NaC [I41/acd] (+0.75% biaxial strain in the (001) plane) was studied in GLLB-SC, where its calculated band gap equals 6.45 eV.
Within PBE, AgBiO<sub>2</sub> [P4mm, #99] (fixed AuBiO<sub>2</sub> cell) (remark: doubtful: the gap is so narrow that the bands may be crossed or inverted) is found to have a calculated band gap of 0.14 eV.
MoP (molybdenum monophosphide) [P-6m2, #187] ((0001) biaxial strain, ε = +2.4%) was studied in r2SCAN, where its calculated band gap equals 0.00 eV. In the lab, unstrained MoP (P-6m2) shows a band gap of 0 eV (a metal, no gap).
Sr2ZrSnO6 [C2/m] (+1.5% biaxial strain in the (001) plane) was studied in PBEsol, where its calculated band gap equals 3.49 eV.
GeO<sub>4</sub>Zr [P-4m2, #115] (fixed HfZrO<sub>4</sub> cell) was studied in GW (G₀W₀@PBE), where its calculated band gap equals 0.82 eV.
Within optB88-vdW, Pt3Se2Te4 [C2/m] (C2/m order with 50% unlike pairs) is found to have a calculated band gap of 0.00 eV.
Bi3Te2Se [P3m1] (-2.4% biaxial strain in the (0001) plane) was studied in PBE0@PBE (remark: doubtful: the step to a band edge, which was taken from another method's bands, may not hold here), where its calculated band gap equals 0.92 eV.
Within r2SCAN, FeSO<sub>4</sub> (iron(II) sulphate) [Cmcm, #63] (fixed FeSeO<sub>4</sub> cell) is found to have a calculated band gap of 0.00 eV.
Within r2SCAN, C<sub>2</sub>WZr [P-6m2, #187] ((0001) biaxial strain, ε = +1.2%) is found to have a calculated band gap of 0.00 eV.
Within PBE0+D4, CdSSeZn [Pmm2, #25] ((001) biaxial strain, ε = -1%) is found to have a calculated band gap of 2.54 eV. Experiment gives Cd0.5Zn0.5S0.5Se0.5 (wurtzite, P63mc) a band gap of 2.45 eV (film, 300 K, optical transmission).
Within HSE06, HfN<sub>4</sub>VZr<sub>2</sub> [Pmm2, #25] is found to have a calculated band gap of 0.00 eV.
AsBrZn<sub>2</sub> [R3m, #160] (ε_[11-20] = +1.5%, uniaxial) was studied in HSE06 (remark: doubtful: the step to a band edge, which was taken from another method's bands, may not hold here), where its calculated band gap equals 0.00 eV.
fluorite cadmium difluoride [Fm-3m, #225] was studied in PBE0@PBE, where its calculated band gap equals 5.94 eV. When it is measured, the band gap is 8.0 eV (approximate).
A sheet of SbI3 (+0.8% biaxial strain in its plane) was studied in LDA, where its calculated band gap equals 2.14 eV.
Mo<sub>2</sub>S<sub>3</sub>Te [P3m1, #156] was studied in LDA, where its calculated band gap equals 0.28 eV.
Ge<sub>3</sub>Sn [P-3m1, #164] ((0001) biaxial strain, ε = -0.8%) was studied in HSE06 (remark: doubtful: the step to a band edge, which was taken from another method's bands, may not hold here), where its calculated band gap equals 0.00 eV.
Within HSE06, ilmenite-type magnesium metagermanate [R-3, #148] (fixed MgCoO<sub>3</sub> cell) is found to have a calculated band gap of 5.92 eV. In experiments on unstrained MgGeO3 (Pbca), the optical gap is 5.68 eV (polycrystal, 295 K, diffuse reflectance).
Within HSE06, NbMoS2Se2 [P3m1] is found to have a calculated band gap of 0.00 eV.
Within SCAN, CSi<sub>11</sub> [Pm, #6] is found to have a calculated band gap of 0.00 eV.
Within GW (G₀W₀@LDA), ReO3-type tungstia ((001) biaxial strain, ε = +2.4%) is found to have a calculated band gap of 0.99 eV. Experiment gives unstrained WO3 (P21/c) a band gap of 2.8 eV (approximate).
Within HSE06, elpasolite cesium sodium yttrium fluoride is found to have a calculated band gap of 9.36 eV.
HT-clinoenstatite magnesium metasilicate (ε_[001] = +2%, uniaxial) was studied in PBEsol0, where its calculated band gap equals 6.83 eV. In the lab, unstrained MgSiO3 (enstatite, Pbca) shows a band gap of 8.8 eV (300 K, normal-incidence specular reflectance).
An atomically thin sheet of SSeZr was studied in rSCAN, where its calculated band gap equals 0.91 eV.
Within PBE, HfS<sub>8</sub>Sn<sub>2</sub>Ti [C2/m, #12] (+3% shear, axes [100] and [010]) (remark: doubtful: the gap is so narrow that the bands may be crossed or inverted) is found to have a calculated band gap of 0.11 eV.